Computed values

Compound & Space group & System & Theory & Remark & Result & measured \\
\hline
cubic intermetallic Mn$_{3}$Sn & Pm$\bar{3}$m, no. 221 & - & hybrid DFT (HSE06) & not the ground state & theoretical band gap 0.0 eV & Mn3Sn (P63/mmc): band gap = 0 eV (a metal, no gap) \\
MgScIrNi & F-43m & - & hybrid DFT (HSE06) & - & formation energy -0.6 eV/atom & - \\
orthorhombic intermetallic MnRhPtAu & Pmmm, no. 47 & - & OFR2 & - & net magnetic moment 0.0 μB/atom & - \\
Zr6CO5 & P4/mmm & - & DFT (PBEsol) & - & bulk modulus 189 GPa & - \\
tetragonal intermetallic ReNi$_{8}$ & I4/mmm, no. 139 & - & MACE-MPA-0 (machine-learned potential) & - & volume 11 Å³/atom & - \\
rhombohedral PbSiC$_{3}$ & R$\bar{3}$m, no. 166 & - & SCAN & doubtful: it includes the strain energy of another functional's geometry & formation energy 1.0 eV/atom & - \\
tetragonal GeSi$_{2}$ & I$\bar{4}$m2, no. 119 & [001] axis strained by +2.4%, remaining dimensions unchanged & PET-OMAD-S (machine-learned potential) & - & energy relative to the unstrained cell 4.645 meV/atom; uniaxial stress, positive in tension 2.975 GPa & - \\
SnCuLa3Se7 & P63 & under uniaxial strain of -3% in the [11-20] direction & hybrid DFT (HSE06) & - & theoretical smallest direct gap 2.150 eV & - \\
tetragonal barium silver phosphide BaAgP & I4$_{1}$md, no. 109 & - & DFT (PBEsol) & - & volume 25 Å³/atom & BaAgP (P63/mmc): volume = 25.76 Å³/atom (diffraction) \\
wurtzite cadmium selenide & P6$_{3}$mc, no. 186 & at 0.5 gigapascals & DD-RSH-CAM & - & theoretical band gap 1.7 eV & CdSe (α, P63mc) at ambient pressure: band gap = 1.74 eV (298 K) \\
tetragonal Ba$_{2}$Mg$_{2}$P$_{2}$O & I4/mmm, no. 139 & - & DFT (r2SCAN) & - & formation energy -1.6 eV/atom & - \\
cubic rubidium zirconium bromide Rb$_{2}$ZrBr$_{6}$ & Fm$\bar{3}$m, no. 225 & - & PET-OMat-S (machine-learned potential) & - & formation energy -1.8 eV/atom & - \\
KNbO3 & P4mm & -4.5% uniaxial strain along [001], other dimensions held & optB88-vdW & - & theoretical smallest direct gap 2.153 eV & - \\
tetragonal potassium sodium cadmium telluride KNaCdTe$_{2}$ & I$\bar{4}$m2, no. 119 & - & RPA@r2SCAN & - & formation energy -0.9 eV/atom & - \\
GaAl2P2As & P3m1 & +2.25% biaxial strain in the (0001) plane & GFN1-xTB (tight binding) & - & volume 23 Å³/atom & - \\
monoclinic magnesium cadmium sulfide Mg$_{5}$CdS$_{6}$ & C2/m, no. 12 & - & hybrid DFT (HSE06) & - & formation energy -1.4 eV/atom & - \\